HSE06@PBE predicts that Sr3Si6N2O12 (space group #147) has a calculated band gap of 6.27 eV. HSE06 gives the (001) CdAs surface (space group #61) (8.0 Å thick film) a calculated band gap of 1.46 eV. HSE06@PBE predicts that InGa2P2As (space group #44) has a calculated band gap of 1.51 eV. LDA gives a two-dimensional (2D) nanosheet of α-GeSe (space group #62) (thickness of 2 layers) a calculated band gap of 0.90 eV. Measurements on GeSe (Pnma) find a band gap of 1.26 eV (nanostructure, 4 layers, diffuse reflectance).